Computed values

| Compound | Space group | System | Functional | Remark | Result | expt. |
|---|---|---|---|---|---|---|
| HfTiVN3 | I4mm | - | PBEsol | - | formation energy -1.68 eV/atom | - |
| orthorhombic chromium trioxide | Ama2 | - | PET-OMat-S+D3(BJ) (machine-learned potential) | - | volume 14.6 Å³ per atom | volume = 14.71 Å³/atom (diffraction) |
| LaBi3O8 | Cm | +3% biaxial strain in the (100) plane | PBEsol | - | directional harmonic mean hole mass ⟨1/mh*⟩⁻¹ 2.555 m₀; ΔE vs. the undeformed cell 14.89 meV per atom; mean in-plane normal stress in the tension-positive convention 5.178 GPa | - |
| cubic ordered Cd0.75Zn0.25S | P-43m | - | PBEsol | - | unit cell dimension a 5.705 Å; mass density 4.748 g/cm^3; average nearest-neighbor distance 2.406 Å; minimum first-shell distance around Zn 2.340 Å; largest Zn–ligand distance in the first coordination shell 2.340 Å | - |
| Ag2TaNbO6 | Amm2 | - | PBEsol | - | electron effective mass 0.79 m₀ | - |
| SrBaPb2S6 | I-42m | - | SevenNet-l3i5 (machine-learned potential) | - | volume 29.4 Å³ per atom | - |
| trigonal Mo3Ru6Co | P3m1 | under biaxial strain of -2.25% in the (0001) plane | PBEsol | - | magnetization M 0.13 μB per atom | - |
| ZB gallium arsenide | - | - | LDA | without LO-TO splitting | maximum zone-center phonon frequency (no LO-TO splitting) 270 1/cm | highest zone-centre phonon = 268.2 cm⁻¹ (far-infrared ellipsometry) |
| hexagonal Mg2Ni | P6222 | +1% biaxial strain in the (11-20) plane | EAM (force field) | doubtful: it relaxed to a cell whose proportions differ from the given one's by over 8% | volume 19.4 Å³ per atom | unstrained Mg2Ni (P6222): volume = 17.25 Å³/atom (diffraction) |
| monoclinic KSbSe2 | P2/c | under biaxial strain of -4.5% in the (100) plane | PET-MAD-S 1.6 (machine-learned potential) | - | volume 31.3 Å³ per atom | unstrained KSbSe2 (P-1): volume = 30.48 Å³/atom (diffraction) |
| orthorhombic PbGeSSe | Pmn2_1 | [001]–[100] shear strain: +1.5% | GLLB-SC | - | electron effective mass 0.19 m₀ | - |
| KLaIrO4 | I4mm | - | SevenNet-l3i5 (machine-learned potential) | - | volume 14.3 Å³ per atom | - |
| Sb2SeTe2 | - | two-dimensional (2D) nanosheet | PBEsol | - | directional harmonic mean hole mass ⟨1/mh*⟩⁻¹ 0.538 m₀ | - |
| cubic ordered Ga0.75Al0.25N | P-43m | - | HSE06@PBE | - | computed lowest direct bandgap 3.639 eV | Ga0.75Al0.25N (alloy, P63mc): band gap = 3.95 eV (film, 106 nm, 300 K, spectroscopic ellipsometry) |
| tetragonal zirconium diselenide | I4_1/amd | - | GFN1-xTB (tight binding) | - | total energy with respect to the P42/nmc structure -74.15 meV per atom | - |
| orthorhombic ZnHgSTe | Pmm2 | - | r²SCAN | - | softest optical mode frequency at q = 0 (negative if unstable) 31.41 1/cm | - |
| cubic TaMo3C4 | Pm-3m | - | r²SCAN | - | softest optical mode frequency at q = 0 (negative if unstable) -86.08 1/cm | - |
| cubic silicon diarsenide | Pa-3 | at the lattice parameters of SiP2 | PBE+D3 | - | density of states within about 0.4 eV of the Fermi energy 0.144 states/eV per atom; shear modulus (VRH average) 83.71 GPa; E_VRH 217.0 GPa; elastic tensor component C11 277.3 GPa; elastic tensor component C12 127.7 GPa; elastic tensor component C44 90.23 GPa | - |
| tetragonal MgCuS2 | P4mm | - | rev-vdW-DF2 | doubtful | density of states within about 0.4 eV of the Fermi energy 0.317 states/eV per atom | - |
| tetragonal Bi2CrNiO6 | P4mm | - | PBEsol | - | formation energy -1.32 eV/atom | - |
| B2 ruthenium aluminide | Pm-3m | - | r²SCAN | - | volume 13.3 Å³ per atom | volume = 13.39 Å³/atom (diffraction) |
| VPtS2Se2 | - | two-dimensional (2D) nanosheet | PBE | - | vacuum work function 5.53 eV | - |
| rhombohedral Mo2As2O | R-3m | +3% strain applied along the [0001] axis | r²SCAN | doubtful | uniaxial tensile stress (negative in compression) 4.395 GPa | - |
| tetragonal K3Mn2Cl7 | I4/mmm | - | PBE | - | unit cell dimension a 5.063 Å; c 25.62 Å; mass density 2.403 g/cm^3; average nearest-neighbor distance 2.699 Å | a = 5.027, c = 25.325 Å (K3Mn2Cl7 type, tetragonal, X-ray powder diffraction), density = 2.45 g/cm³ (K3Mn2Cl7 type, tetragonal, pycnometry) |